DFT results

HSE06+D3(BJ) predicts that HfPt2Te6 (R-3) (remark: doubtful: it relaxed to a cell whose proportions differ from the given one's by over 8%) has an E_form of -0.52 eV atom⁻¹.

RPA@r2SCAN gives Zn2AgGa (P4/mmm) an E_form of 0.01 eV atom⁻¹.

optPBE-vdW gives ordered Sn0.2Ge0.4Si0.4 (Cm, No. 8) an E_form of 0.08 eV atom⁻¹.

vdW-DF3-opt1 predicts that Y4Au3Cd (P4/mmm) has an E_form of -0.78 eV atom⁻¹.

LDA gives As1 O6 P1 Sc2 (R3m, No. 160) an E_form of -2.79 eV atom⁻¹.

r2SCAN+rVV10 gives Ba1 Br2 Hg1 O2 Pb1 (Cm, No. 8) an E_form of -1.74 eV atom⁻¹.

r2SCAN predicts that Cl1 Co1 Cs2 F5 (I4mm, No. 107) (remark: doubtful: the run may have ended in a false, metastable or unconverged electronic or spin state) has an E_form of -2.31 eV atom⁻¹.

r2SCAN+rVV10 predicts that ZrTi2Al4 (I4/mmm) has an E_form of -0.49 eV atom⁻¹.

Experiment gives Al1 Gd1 O3 (perovskite, Pnma) a formation enthalpy of -1785 kJ/mol, or -3.7001 eV/atom (298 K). r2SCAN predicts that Al1 Gd1 O3 (R-3c, No. 167) has an E_form of -3.57 eV atom⁻¹.

HSE06 gives ordered Mg0.25Zn0.75Te (Pm, No. 6) an E_form of -0.71 eV atom⁻¹.

PET-OMAD-S (machine-learned potential) predicts that CsMg4As3 (P4/mmm) has an E_form of -0.66 eV atom⁻¹.

HSE06 predicts that Ag5 Cd1 (F-43m, No. 216) has an E_form of 0.09 eV atom⁻¹.

PBEsol predicts that CsScC2S6 (R-3) has an E_form of -0.47 eV atom⁻¹.

In experiments on La2 O3 (P-3m1), the formation enthalpy is -1793 kJ/mol (298 K, combustion calorimetry). SevenNet-l3i5 (machine-learned potential) gives La2 O3 (Pbcn, No. 60) an E_form of -3.40 eV atom⁻¹.

r2SCAN+D3(BJ)-ATM gives Bi1 O4 Ta1 (Cm, No. 8) an E_form of -2.35 eV atom⁻¹.

WC predicts that Cl6 Lu1 Na3 (R3, No. 146) has an E_form of -2.11 eV atom⁻¹.